DFT results

r²SCAN run on Sc3MgPd4 in I4/mmm finished: average volume per atom = 17.4 Å^3/atom
r2SCAN+rVV10 run on CsAcHgSe3 in Cmcm finished: average volume per atom = 34.6 Å^3/atom
r2SCAN+rVV10 run on Sr3Hg2Sb4 in C2/m finished: average volume per atom = 30.9 Å^3/atom
r2SCAN+rVV10 run on RbKIn2Cl4 in P2/m finished: average volume per atom = 32.3 Å^3/atom
r²SCAN run on CaSc3Pd4 in P4/mmm finished: average volume per atom = 18.8 Å^3/atom
r²SCAN run on Zr6C2ON3 in C2/m finished: average volume per atom = 12.4 Å^3/atom
r2SCAN+rVV10 run on BaY2Te4 in Pnma finished: average volume per atom = 35.3 Å^3/atom [expt.: volume 34.95 Å³/atom (diffraction)]
r2SCAN+rVV10 run on RbNp2Cl8 in P-1 finished: average volume per atom = 25.8 Å^3/atom
r2SCAN+rVV10 run on C16H18ClNO2S in P-1 finished: average volume per atom = 9.6 Å^3/atom
r²SCAN run on La4RhAg in C2/c finished: average volume per atom = 30.0 Å^3/atom
r²SCAN run on ZrPtGe in Pnma finished: average volume per atom = 17.1 Å^3/atom [expt.: volume 16.91 Å³/atom (295 K, diffraction)]
r²SCAN run on Ag4Al in I4/m finished: average volume per atom = 16.8 Å^3/atom
r²SCAN run on La2Ni4ZnGa3 in P-4m2 finished: average volume per atom = 17.3 Å^3/atom
r2SCAN+U run on Na2MnFeO4 in P2/m finished: average volume per atom = 10.6 Å^3/atom
r2SCAN+rVV10 run on TaOBr2 in C2/m finished: average volume per atom = 22.6 Å^3/atom
r²SCAN run on KNpV2O8 in C2/m finished: average volume per atom = 17.6 Å^3/atom
r²SCAN run on LaAu11Zn in C2/m finished: average volume per atom = 18.9 Å^3/atom
r²SCAN run on Ce4AsS3 in I4/mmm finished: average volume per atom = 25.5 Å^3/atom
r²SCAN run on FeCoGa2 in P4/mmm finished: average volume per atom = 12.2 Å^3/atom
r2SCAN+rVV10 run on KLiRuCl6 in P-31c finished: average volume per atom = 25.8 Å^3/atom
r²SCAN run on LiScIrSb in F-43m finished: average volume per atom = 16.5 Å^3/atom
r²SCAN run on Sc4AsTe3 in I4/mmm finished: average volume per atom = 24.4 Å^3/atom
r2SCAN+rVV10 run on Rb2KIrBr6 in Fm-3m finished: average volume per atom = 33.2 Å^3/atom
r²SCAN run on Ti2Co2Ga in Immm finished: average volume per atom = 13.5 Å^3/atom